According to HSE06, BaAg2SiS3Se (Cmc21) has a volume of 24 Å³ per atom. According to HSE06, rhombohedral La-Co-Ga compound La$_{2}$Co$_{2}$Ga (#166) has a volume of 27 Å³ per atom. According to PBEsol, monoclinic hafnium iridium silicide (Hf$_{2}$IrSi$_{2}$) (#12) (at 6 GPa) has a volume of 16 Å³ per atom. At the BEEF-vdW level, tetragonal Sc-Cd-In compound Sc$_{3}$Cd$_{2}$In (#123) (+2.4% biaxial strain in the (100) plane) shows a volume of 23 Å³ per atom. At the PBEsol level, hexagonal Ba2 Br3 I3 Pb1 (#190) shows a volume of 34 Å³ per atom. At the PET-OMat-S (machine-learned potential) level, hexagonal La-Hg-Ga compound LaHgGa (#194) shows a volume of 26 Å³ per atom. At the MACE-MPA-0 (machine-learned potential) level, rhombohedral lithium uranium oxide (Li$_{6}$UO$_{6}$) (#166) (+2% uniaxial strain along [1-100]) shows a volume of 12 Å³ per atom. As measured, unstrained Li6UO6 (R-3m) has a volume of 11.35 Å³/atom (diffraction). According to r2SCAN, hexagonal As1 C2 Hg1 Nb4 (#187) has a volume of 15 Å³ per atom. At the r²SCAN+D3(BJ) level, MgAl2GeO6 (P-3m1) shows a volume of 10 Å³ per atom. According to HSE06, tetragonal B1 C1 Cu2 In2 Rh4 (#139) has a volume of 13 Å³ per atom. According to r2SCAN, HgB2GeO6 (R-3) has a volume of 10 Å³ per atom. At the PBEsol level, monoclinic Ga2 In2 P3 Sb1 (#8) (+3% biaxial strain in the (010) plane) shows a volume of 26 Å³ per atom. At the r2SCAN level, trigonal Cd1 Ge1 O6 Te1 (#163) shows a volume of 12 Å³ per atom. At the r2SCAN level, orthorhombic Ge1 Si1 Ti1 Zr1 (#47) shows a volume of 17 Å³ per atom. According to r2SCAN, Ca3YPt4 (I4/mmm) (+1.5% uniaxial strain along [001]) has a volume of 21 Å³ per atom. According to PBEsol, tetragonal cesium silver iodide (Cs$_{3}$Ag$_{2}$I) (#123) (+1.5% uniaxial strain along [100]) has a volume of 43 Å³ per atom.